compound & space group & system & experiment & theory & remark & result \\
\hline
Heusler VMn₂Al & - & - & - & DFT-LDA & doubtful; without LO-TO splitting & maximum zone-center phonon frequency (no LO-TO splitting) 390 cm-1 \\
rutile-type tungsten(IV) oxide & - & - & WO2 (P21/c): volume = 11.09 Å³/atom (diffraction) & DFT (PBE) & - & volume per atom 11.3 A^3/atom \\
LuVIn & Fmm2 & - & - & DFT (PBE) & - & computed band-gap energy 0.00 eV \\
orthorhombic zirconium(IV) oxide & Pca2₁ & uniaxial strain ∥ [001]: -1.6% & unstrained ZrO2 (monoclinic, P21/c): smallest direct gap = 5.3 eV (electron energy loss spectroscopy) & r²SCAN+rVV10 & - & computed lowest direct band-gap energy E_dir 4.526 eV \\
monoclinic Ag₂PdP₂O₇ & C2/c & - & - & HSE06@PBE & - & computed lowest direct band-gap energy E_dir 3.172 eV \\
rhombohedral gallium monophosphide & R-3m & biaxial ε∥ = -1.5%, (0001) plane & unstrained GaP (F-43m): volume = 20.24 Å³/atom (diffraction) & DFT (PBE) & - & volume per atom 20.6 A^3/atom \\
tetragonal Ta-Mo-Co compound TaMoCo₆ & P4/mmm & - & - & RPBE & doubtful: it includes the strain energy of another functional's geometry & heat of formation -0.09 eV per atom \\
rhombohedral InAlPSb & R3m & uniaxial strain ∥ [11-20]: -1% & - & DFT (PBE) & - & unit-cell parameter a 4.315 Å; lattice parameter c 21.03 Å; density 4.355 g/cm3; average nearest-neighbour interatomic distance 2.506 Å; d_min(In–first shell) 2.616 Å; longest In bond length in the first coordination shell 2.856 Å \\
NbSSe & P3m1 & - & - & DFT-LDA & doubtful & average DOS within approximately ±0.4 eV of the Fermi level 0.692 states/eV per atom \\
trigonal CdHg₂SeTe₂ & P3m1 & - & - & PET-MAD-S 1.6 (machine-learned potential) & - & bulk modulus K 40 GPa \\
Ni3Au3Sn2 & Pm & - & - & r2SCAN meta-GGA & doubtful & unit-cell parameter a 5.344 Å \\
Sn₂SSe & - & sheet & - & RPBE & doubtful & ionization potential (IP) 4.44 eV \\
tetragonal Ni₁₁Ge₂Se₄ & P4mm & biaxial ε∥ = +2.4%, (001) plane & - & DFT-LDA & - & computed band-gap energy 0.00 eV \\
rhombohedral Cu-Co-Ni compound Cu₂Co₃Ni₃ & R-3m & - & - & DFT (PBE) & - & unit-cell parameter a 3.996 Å; lattice parameter c 19.52 Å; density 8.858 g/cm3; average nearest-neighbour interatomic distance 2.434 Å; d_min(Ni–first shell) 2.427 Å; longest Ni bond length in the first coordination shell 2.450 Å \\
NaCl-type stannous selenide & - & - & - & rev-vdW-DF2 & doubtful & energy relative to the Pnma phase -4.64 meV atom⁻¹ \\
trigonal WMoS₃Te & P3m1 & biaxial ε∥ = +3%, (0001) plane & - & PBE+D3(BJ) & - & unit-cell parameter a 3.327 Å; lattice parameter c 12.39 Å; density 7.042 g/cm3; average nearest-neighbour interatomic distance 2.482 Å; d_min(Mo–first shell) 2.420 Å; longest Mo bond length in the first coordination shell 2.711 Å \\
rhombohedral lanthanum yttrium aluminum oxide LaYAl₂O₆ & R32 & +1% (0001) biaxial strain, out-of-plane dimension fixed & - & DFT (PBE) & - & strain energy 2.896 meV atom⁻¹; mean in-plane stress σ∥ (positive = tensile) 4.614 GPa \\
tetragonal GST-124 & I-4m2 & - & - & DFT-LDA & - & volume per atom 30.5 A^3/atom \\
rock salt magnesium monosulfide & - & - & - & DFT (PBEsol) & - & conduction-band effective mass 0.35 m0 \\
orthorhombic calcium gallium sulfide & Cccm & uniaxial strain ∥ [100]: +1.5% & unstrained CaGa2S4 (P21/c): volume = 22.55 Å³/atom (270 K, diffraction) & PET-OMAD-S (machine-learned potential) & - & volume per atom 21.5 A^3/atom \\
monoclinic Sn₂PbSiO₈ & P2 & - & - & SevenNet-0 (machine-learned potential) & - & lowest ω_opt(Γ) (< 0 if imaginary) 105.1 cm-1 \\
cubic Nb-Ta-Mo compound NbTaMo₂ & Fm-3m & - & - & r²SCAN+rVV10 & - & average DOS within approximately ±0.2 eV of the Fermi level 0.557 states/eV per atom \\
GeSiN2O & Cc & - & - & r²SCAN+rVV10 & - & computed lowest direct band-gap energy E_dir 4.082 eV \\
InGaPAs & Cm & -0.75% biaxial strain in the (001) plane & - & HSE06@PBE & - & computed lowest direct band-gap energy E_dir 0.817 eV \\